DFT results

According to r2SCAN, WCrO6 in P4/mmm (-2% biaxial strain in the (001) plane) (remark: doubtful) has a largest atomic spin magnetic moment of 0.452 μ_B and a ΔE vs. the undeformed cell of 21.92 meV atom⁻¹. According to SevenNet-0+D3(BJ) (machine-learned potential), calcium hafnium tin oxide (Ca2HfSnO6) in P4/mmm has a volume of 13.4 A^3/atom. At the PET-MAD-S 1.6+D3(BJ) (machine-learned potential) level, WSSe in Cm (-1.6% biaxial strain in the (100) plane) shows a volume of 18.8 A^3/atom. According to PBEsol, LaCu4Ni intermetallic in Cmmm has a cell parameter a of 5.071 angstrom, a b-axis lattice constant of 8.814 angstrom, a c-axis length of 3.993 angstrom, a ρ of 8.407 g cm⁻³, a mean NN distance of 2.546 angstrom and a shortest Cu–neighbor distance in the first coordination shell of 2.462 angstrom. According to PBEsol, lanthanum orthoniobate in P-4m2 (remark: doubtful) has a conduction-band effective mass of 0.65 m0. At the PBE+D3(BJ) level, lithium hexahydroaluminate in R-3 (+3% uniaxial strain along [0001]) shows a direction-averaged hole mass mh (harmonic mean) of 0.996 m0. According to PBEsol, Mn3O4 in Fdd2 (-2.4% uniaxial strain along [001]) has a net magnetic moment μ of 0.00 μB/atom. When unstrained Mn3O4 (spinel) is measured, the saturation moment per atom is 0.264 μB (4 K). According to PET-OMAD-S (machine-learned potential), zinc telluride (-0.8% biaxial strain in the (001) plane) has a volume of 27.8 A^3/atom. When unstrained ZnTe (F-43m) is measured, the volume is 28.22 Å³/atom (diffraction). At the r2SCAN level, hafnium osmium silicide (HfOsSi) in P-62m (+2.4% uniaxial strain along [11-20]) shows a volume of 15.7 A^3/atom. According to PBE, rhombohedral lanthanum orthoferrite (-1.5% biaxial strain in the (0001) plane) has a strain component in the direction normal to (0001) of 1.219 %. According to RPBE, AuCuSn2 in P-3m1 (-2.4% uniaxial strain along [0001]) has a calculated energy band gap of 0.00 eV. At the SevenNet-l3i5 (machine-learned potential) level, calcium iron hydride (CaFeH3) in Pm-3m shows a compression modulus of 113 GPa.